First-principles data

antifluorite Mg2Sn in Fm-3m, at 2 GPa; revTPSS; cell volume per atom 25 Å^3/atom [expt.: Mg2Sn (Fm-3m) at ambient pressure: volume = 25.73 Å³/atom (diffraction)]
Sr2ZrRuO6 in P4/mmm; PBE; cell volume per atom 14 Å^3/atom
PtIrSi2 in Pmn2_1, under biaxial strain of -2% in the (001) plane; PET-OMat-S (machine-learned potential); cell volume per atom 15 Å^3/atom
ordered TaAs0.5P0.5 in Imm2, under biaxial strain of -1% in the (001) plane; vdW-DF-C09; cell volume per atom 16 Å^3/atom
PdPtSi2 in P2_1/m, -0.5% [010] uniaxial strain; PET-OMat-S (machine-learned potential); cell volume per atom 15 Å^3/atom
SnGeS2 in R3m; rev-vdW-DF2; cell volume per atom 23 Å^3/atom
HfSnGe2O8 in I-4m2; MACE-MPA-0 (machine-learned potential); cell volume per atom 12 Å^3/atom
ordered Si0.5Ge0.5 in Pm, +0.8% [010] uniaxial strain; Tersoff (force field); cell volume per atom 21 Å^3/atom
InAlAsSb in Pmm2, under biaxial strain of +0.5% in the (001) plane; PBE; cell volume per atom 30 Å^3/atom
4H-SiC in P6_3mc, initialized in form 1 of P63mc; PBE; cell volume per atom 11 Å^3/atom [expt.: SiC (R3m): volume = 10.33 Å³/atom (diffraction)]
SnSi7 in Pmm2; MACE-MPA-0 (machine-learned potential); cell volume per atom 22 Å^3/atom
HfTi3NbN5 in R3m, +0.5% biaxial strain in the (0001) plane; PBE; cell volume per atom 10 Å^3/atom
AlGaS2Te in Imm2; r²SCAN; cell volume per atom 26 Å^3/atom
GaBNP in P-6m2; PBE+D3(BJ); cell volume per atom 15 Å^3/atom
Hf2TiTaO8 in P2; CHGNet 0.3.0 (machine-learned potential); cell volume per atom 13 Å^3/atom
NbSn3S7Se in P3m1; rev-vdW-DF2; cell volume per atom 23 Å^3/atom
rutile NiF2; PBE+U; cell volume per atom 12 Å^3/atom [expt.: volume = 11.11 Å³/atom (diffraction)]
C in R-3m; LDA; cell volume per atom 9 Å^3/atom [expt.: C (Fd-3m): volume = 5.67 Å³/atom (diffraction)]
Mg2Si in Fm-3m; PBEsol; cell volume per atom 21 Å^3/atom [expt.: volume = 21.34 Å³/atom (diffraction)]
AlN in P63/mmc; LDA; cell volume per atom 15 Å^3/atom [expt.: AlN (P63mc): volume = 10.43 Å³/atom (diffraction)]
ordered Ta0.5Nb0.5P in Imm2, under biaxial strain of +0.5% in the (010) plane; PBEsol; cell volume per atom 16 Å^3/atom
Pt2GaBi in Pmmn, -2% biaxial strain in the (001) plane; PET-OMat-S (machine-learned potential); cell volume per atom 20 Å^3/atom
MoWP2I2 in P-6m2, at 3 GPa; PBE+D3(BJ); cell volume per atom 19 Å^3/atom
Cd2BeSe3 in P3m1; LDA; cell volume per atom 23 Å^3/atom
Cd2SSe in P3m1; PBEsol; cell volume per atom 26 Å^3/atom
GeSi3C3Sn in P3m1, under biaxial strain of +1.2% in the (11-20) plane; LDA; cell volume per atom 14 Å^3/atom
Ag2FeSiO4 in Pc; PBE+U; cell volume per atom 14 Å^3/atom
ordered In0.25Al0.75As in P-43m, +2.25% [001] uniaxial strain; PBE; cell volume per atom 25 Å^3/atom
ordered Mo3Ga0.5Al0.5 in Pm-3; PET-OMat-S (machine-learned potential); cell volume per atom 15 Å^3/atom
InSc3O6 in Cm, under biaxial strain of +2.4% in the (010) plane; PBEsol; cell volume per atom 13 Å^3/atom
TiSn2S3Se3 in P3m1, under biaxial strain of -1.6% in the (0001) plane; rev-vdW-DF2; cell volume per atom 23 Å^3/atom
BaSrRu2O6 in Imm2, at 10 GPa; MACE-MPA-0 (machine-learned potential); cell volume per atom 12 Å^3/atom